DFT results

We ran r2SCAN meta-GGA on UOs2Be2 in I4/mmm and found that its maximum local moment m_max is 1.66 μB, its saturation magnetization is 0.25 T, its spin polarization ratio at the Fermi energy (absolute value) is 45 % and its ferromagnetic stabilization energy relative to the lowest competing magnetic order is 17.1 meV per magnetic atom.
We ran r2SCAN meta-GGA on C14 Laves phase LuRu2 and found that its maximum local moment m_max is 0.12 μB, its saturation magnetization is 0.05 T, its spin polarization ratio at the Fermi energy (absolute value) is 11 % and its ferromagnetic stabilization energy relative to the lowest competing magnetic order is 1 meV per magnetic atom.
When AgMnF4 in I41md is calculated with DFT (PBE), the maximum local moment m_max is 3.16 μB, the saturation magnetization is 0.51 T and the ferromagnetic stabilization energy relative to the lowest competing magnetic order is 2 meV per magnetic atom.
When o-LuMnO3 is calculated with r2SCAN meta-GGA, the maximum local moment m_max is 3.23 μB, the saturation magnetization is 0.00 T and the ferromagnetic stabilization energy relative to the lowest competing magnetic order is -5 meV per magnetic atom. Measurements on it find an ordered moment of 3.37 μB (for Mn, 8 K, neutron powder diffraction).
We ran r2SCAN meta-GGA on Ba2TiMoO6 in P4/mmm and found that its maximum local moment m_max is 0.93 μB, its saturation magnetization is 0.00 T, its spin polarization ratio at the Fermi energy (absolute value) is 0.0 % and its ferromagnetic stabilization energy relative to the lowest competing magnetic order is -40 meV per magnetic atom.
We ran r2SCAN meta-GGA on Mn3Zn2Al in P-3m1 and found that its maximum local moment m_max is 3.72 μB, its saturation magnetization is 0.45 T, its spin polarization ratio at the Fermi energy (absolute value) is 8 % and its ferromagnetic stabilization energy relative to the lowest competing magnetic order is -4 meV per magnetic atom.
We ran DFT (PBE) on orthorhombic SrRuO3 and found that its maximum local moment m_max is 1.09 μB, its saturation magnetization is 0.37 T, its spin polarization ratio at the Fermi energy (absolute value) is 78 % and its ferromagnetic stabilization energy relative to the lowest competing magnetic order is 16 meV per magnetic atom. Experimentally, SrRuO3 (Pnma) has an ordered moment of 1.4 μB (for Ru, at a low temperature, by neutron diffraction, on a powder) and a saturation magnetisation of 0.25 T (orthorhombic, 0 K).
When Fe2Co in P-3m1 is calculated with r2SCAN meta-GGA, the maximum local moment m_max is 2.95 μB, the saturation magnetization is 2.45 T, the spin polarization ratio at the Fermi energy (absolute value) is 32 % and the ferromagnetic stabilization energy relative to the lowest competing magnetic order is 267 meV per magnetic atom. In experiments on Fe2Co (phase not stated), the saturation magnetisation is 2.43 T (298 K, saturation induction, approximate composition).